First-principles data

According to non-SCC DFTB (tight binding), 4H-silicon carbide [P6_3mc] (initial space group P63mc, form 1) has a volume per atom of 10.5 Å³/atom. As measured, SiC (27-layer polytype, R3m) has a volume of 10.34 Å³/atom (diffraction). According to DFT-PBE, TiCrCN [R3m] has an average DOS within approximately ±0.2 eV of the Fermi level of 0.671 states/eV per atom, an average vF of 2.622 10⁵ m/s, a DOS spin polarization near EF of 44.14 % and a largest local spin magnetic moment μ_spin of 1.755 Bohr magnetons.